Simulation summary

compound	space group	system	functional	remark	volume per atom [Å3/atom]	measured
Ta2SiGe	Cmmm	-	PBEsol	-	16	-
rhombohedral Cd₅Sn₃Se₈	R3̄m, rhombohedral	-1.5% biaxial strain in the (0001) plane	r2SCAN	-	24	-
B1 rubidium hydride	-	-	PBEsol	-	26	volume 27.35 Å³/atom (298 K, diffraction)
hexagonal Mn₃Pb	P6₃/mmc, hexagonal	-	HSE06	-	20	-
tetragonal Sr₄BaO₅	I4/mmm, tetragonal	-	MACE-MPA-0 (machine-learned potential)	-	18	-
orthorhombic Ba₂Zn₃	Immm, orthorhombic	-	LDA	doubtful: it relaxed to a cell whose proportions differ from the given one's by over 8%	26	-
white tin (elemental tin)	-	-2% biaxial strain in the (110) plane	LDA	-	26	unstrained Sn (I41/amd): volume 27.05 Å³/atom (diffraction)
tetragonal Sr₃CaRh₄Sn₄	I4mm, tetragonal	-	PBEsol	-	24	-
tetragonal RuRh₂Pt	I4/mmm, tetragonal	-	PBEsol	-	14	-
rhombohedral Sr₂PtZn₃	R3̄m, rhombohedral	-	r2SCAN+SOC	-	21	-
rock-salt zirconium mononitride	-	-	LDA	-	12	volume 11.99 Å³/atom (diffraction)
cubic CaLaAu₂	Fm3̄m, cubic	-	mBEEF	-	25	-
trigonal Tl₂ZrF₆	P3̄m1, trigonal	+1% biaxial strain in the (0001) plane	PBEsol	-	17	-
tetragonal MgZnO₂	P4/mmm, tetragonal	-1.5% uniaxial strain along [110]	optB88-vdW	-	10	-
NbInGa	Cmcm	-	PET-OMAD-S (machine-learned potential)	-	18	-
HgZnSi2P4	I-4	-	LDA	-	20	-
A15 V₃Sn	-	-	HSE06	-	15	volume 15.44 Å³/atom (diffraction)
RhPt2Sn	P4/mmm	-	r2SCAN	-	16	-
tetragonal KCuC₂	P4/mmm, tetragonal	-	HSE06	-	23	KCuC2 (P42/mmc): volume 22.92 Å³/atom (diffraction)
tetragonal MgAg₂SiTe₄	I4̄, tetragonal	-	PET-OMat-S (machine-learned potential)	-	32	-
tetragonal Sc₂Ta₃TiFe₆	I4mm, tetragonal	-	r2SCAN	-	14	-
orthorhombic WTiMo₂Te₈	Pmm2, orthorhombic	at 1 GPa	rVV10	-	26	-
tetragonal AgCu₂SbTe₄	I4̄2m, tetragonal	at 4 GPa	PET-OMat-S (machine-learned potential)	-	28	-
Ag2AsS3	Imm2	-	optB88-vdW	-	23	-
triclinic Ag₂InGaSSe₃	P1, triclinic	-	r2SCANh	-	25	-
monoclinic Na₄SiCN₄	C2/m, monoclinic	-	PBEsol	-	14	-
tetragonal Ru₂Al₃	I4/mmm, tetragonal	-	PET-MAD-S 1.6 (machine-learned potential)	-	14	-
Rb3KH4	Pm-3m	-	MS1	-	27	-
orthorhombic RhNbO₄	Cmmm, orthorhombic	-	MS-PBEl	-	11	-
orthorhombic chromium tetraboride	Immm, orthorhombic	-1.6% uniaxial strain along [100]	MACE-MPA-0 (machine-learned potential)	-	7	unstrained CrB4 (Immm): volume 7.48 Å³/atom (293 K, diffraction)
orthorhombic TaMnPt₂	Fmmm, orthorhombic	-	HSE06	-	15	-
rhombohedral AuSn₂	R3̄m, rhombohedral	-	PBEsol	-	25	AuSn2 (Pbca): volume 23.88 Å³/atom (diffraction)